Computed values

formula; symmetry; system; theory; result; measured
HfZr2TiN4; Pmm2; Pmm2 chemical order, 46% hetero-pairs; r2SCAN meta-GGA; near-Fermi-level density of states (DOS, window half-width ≈ 0.4 eV) 0.282 states/eV per atom; -
GdN; Fm-3m; -; LAK; calculated energy gap 0.00 eV; GdN (Fm-3m): band gap = 0.95 eV (film, 95 nm, optical absorption)